Calculated properties

We ran PBEsol on BaCuInSn in R3m and found that its Debye temperature derived from elastic moduli is 207.4 K. We ran r2SCAN on wurtzite BeO in P63mc (+1% biaxial strain in the (10-10) plane) and found that its static dielectric constant is 7.1. Experimentally, unstrained BeO (P63mc) has a static permittivity of 7.35 (293 K, dielectric measurement at 2 MHz). We ran LDA on Y4Te3S4 in No. 12 and found that its mean atomic volume is 25.8 Å3/atom. When CaBa3 in No. 225 is calculated with PET-OMAD-S (machine-learned potential), the frequency of the lowest Γ-point optical mode (negative values denote imaginary frequencies) is 67.80 cm⁻¹. We ran r2SCAN on KHg2InSe4 in No. 23 (+4.5% [100]/[010] shear strain) (remark: without LO-TO splitting) and found that its highest optical phonon frequency at Γ is 245 cm⁻¹. When CsZnSbBr5Cl in No. 1 is calculated with PBEsol, the K0 is 14 GPa. We ran HSEsol on Sr2CuPdCl8 in No. 69 (remark: not the ground state) and found that its CBM effective mass is 0.95 m₀. When CuPt-ordered InAlP2 in R3m is calculated with GW (G₀W₀@PBEsol), the calculated electronic band gap is 1.97 eV. In experiments on Al0.5In0.5P (alloy, F-43m), the smallest direct gap is 2.69 eV (film, 5 K). When In2Al3As3P2 in No. 160 (biaxial ε∥ = -0.5%, (0001) plane) is calculated with HSE06, the calculated electronic band gap is 2.13 eV. When ZnHfN2 in No. 141 is calculated with LDA (remark: doubtful: it includes the strain energy of another functional's geometry), the ΔEf is -1.19 eV atom⁻¹. When HgInPTe in No. 160 ((10-10) in-plane biaxial strain of +3%, no out-of-plane cell relaxation) is calculated with HSE06, the E_strained − E_unstrained is 19.87 meV/atom and the average in-plane stress (tensile positive) is 3.310 GPa. When InGeSbTe3 in No. 156 is calculated with WC (remark: doubtful: the gap is so narrow that the bands may be crossed or inverted), the calculated min. direct gap is 0.213 eV. When TaW5 in No. 65 is calculated with r2SCAN, the K0 is 300 GPa. When Se2Br in No. 12 is calculated with PET-MAD-S 1.6+D3(BJ) (machine-learned potential), the mean atomic volume is 28.0 Å3/atom. We ran PET-OMat-S (machine-learned potential) on VFeRhPt in Pmmm (+1% uniaxial strain along [001], other dimensions held) (remark: without LO-TO splitting) and found that its highest optical phonon frequency at Γ is 218 cm⁻¹. When K2MnCl4Br2 in No. 139 (biaxial ε∥ = -1.2%, (001) plane) is calculated with HSE06, the relative change in the (001) interplanar spacing is 1.095 %. We ran r2SCAN on InGaPAs in P3m1 (+0.8% biaxial strain in the (10-10) plane) and found that its calculated electronic band gap is 0.33 eV. When Ta3Ni in No. 123 is calculated with MACE-MPA-0 (machine-learned potential) (remark: without LO-TO splitting), the highest optical phonon frequency at Γ is 140 cm⁻¹. When Ba2LaTaO6 in No. 12 (at p = 5 GPa) is calculated with HSE06, the frequency of the lowest Γ-point optical mode (negative values denote imaginary frequencies) is 70.29 cm⁻¹. We ran r2SCAN on Cu5Sn in No. 155 and found that its average DOS within approximately ±0.2 eV of the Fermi level is 0.270 states/eV per atom. We ran optPBE-vdW on Ta3Nb3As3Sb2P in No. 5 and found that its ΔEf is -0.38 eV atom⁻¹. We ran HSE06 on Ta2V3Mn in No. 166 (in the Zr2V3Mn lattice) and found that its calculated electronic band gap is 0.00 eV. We ran r2SCAN on RbTlS in No. 156 and found that its ΔEf is -0.85 eV atom⁻¹. When Sc2O2Te in No. 164 is calculated with PBEsol+SOC, the average DOS within approximately ±0.2 eV of the Fermi level is 0.125 states/eV per atom.